Simulation summary

r2SCAN-L gives beta-NiMn (-0.8% uniaxial strain along [110]) a cell volume per atom of 12.4 A^3/atom. In the lab, unstrained NiMn (Pm-3m) shows a volume of 13.23 Å³/atom (diffraction). r²SCAN predicts that Mg$_{2}$SrS$_{3}$ (space group P$\bar{3}$m1, trigonal) has a cell volume per atom of 20.6 A^3/atom. LDA gives ScCo$_{2}$Ag (space group P4/mmm, tetragonal) a cell volume per atom of 13.3 A^3/atom. r²SCAN predicts that Mo$_{2}$VC$_{2}$ (space group R$\bar{3}$m, rhombohedral) has a cell volume per atom of 11.0 A^3/atom.